HSE06 predicts that cubic Be3Zn3P4 in P-43m has a computed direct band gap of 0.42 eV.
r²SCAN+rVV10 gives triclinic GaNbMoO7 in P-1 a computed direct band gap of 2.81 eV.
HSE06 gives NiAs-type NiSe a computed direct band gap of 1.73 eV.
r2SCAN predicts that hexagonal YN in P6_3/mmc has a computed direct band gap of 0.67 eV. Experimentally, YN (Fm-3m) has a smallest direct gap of 1.45 eV (powder, optical absorption edge).
HSE06 predicts that hexagonal MoO2 in P6_3/mmc has a computed direct band gap of 2.25 eV and a computed electronic band gap Eg with SOC included of 1.18 eV.
r2SCAN gives monoclinic InRhTiO5 in P2_1/c a computed direct band gap of 1.58 eV.
r²SCAN+rVV10 predicts that triclinic Sc2GeSe5 in P1 has a computed direct band gap of 0.98 eV.
HSE06 gives orthorhombic MgV2O6 in Cmce a computed direct band gap of 4.40 eV.
HSE06 predicts that monoclinic Sc2CrMoN4 in C2 has a computed direct band gap of 1.44 eV.
HSE06 predicts that monoclinic N2O4 in P21/c has a computed direct band gap of 4.25 eV.
HSE06 predicts that monoclinic K3Mg3Mn2Zn7SbP8 in Cm has a computed direct band gap of 1.53 eV.
HSE06 predicts that rhombohedral Rb8Sr6Lu6SnTe7O42 in R-3 has a computed direct band gap of 3.25 eV.
r²SCAN+U+rVV10 gives triclinic CrMoF7 in P-1 a computed direct band gap of 1.91 eV.
r²SCAN+U predicts that Fe2GeO5 in P-1 has a computed direct band gap of 2.23 eV.
HSE06 predicts that gurimite (Ba3V2O8) has a computed direct band gap of 5.56 eV. When it is measured, the optical gap is 4.0 eV (rhombohedral, fundamental absorption boundary, optical absorption).
r2SCAN predicts that orthorhombic Li2Ba2Se3 in Pbam (without spin polarization) has a computed direct band gap of 2.33 eV.
r²SCAN+U gives monoclinic CoGa2O5 in C2/m a computed direct band gap of 1.64 eV.
r²SCAN+U gives MnFeZr2O5N in P31m a computed direct band gap of 1.96 eV.
HSE06 predicts that tetragonal Mn3GeTe in P4/nmm has a computed direct band gap of 0.86 eV and a computed electronic band gap Eg with SOC included of 0.82 eV.
r²SCAN+rVV10 predicts that RhVS4 in Ima2 has a computed direct band gap of 0.68 eV.
HSE06 gives BiOsO4 in Pnna a computed direct band gap of 1.60 eV.
r²SCAN+U predicts that orthorhombic CuMgV2O6 in Pca2_1 has a computed direct band gap of 0.82 eV.
HSE06 predicts that monoclinic CdZn4Te5 in P2_1 has a computed direct band gap of 2.08 eV.
r²SCAN+rVV10 gives orthorhombic Mg2GaPN4 in Pmn2_1 a computed direct band gap of 3.13 eV.
HSE06 predicts that tetragonal LiAsN2 in I-42d has a computed direct band gap of 5.06 eV.
r2SCAN gives tetragonal SnGe5Si in I-4 a computed direct band gap of 0.37 eV.
HSE06 gives monoclinic Ta2WO8 in Cm a computed direct band gap of 3.54 eV.
r²SCAN+U predicts that tetragonal TiGe2O6 in P4_2/mnm has a computed direct band gap of 2.18 eV.
r2SCAN gives Sr2Ga2Si3O9 in R3 a computed direct band gap of 2.87 eV.
r2SCAN gives CaHg2O3 in P63/mcm a computed direct band gap of 0.24 eV.
r2SCAN gives SrLa3SbSe4 in Cmc21 a computed direct band gap of 1.04 eV.
HSE06 gives triclinic Zn2V2O7 in P-1 a computed direct band gap of 4.16 eV.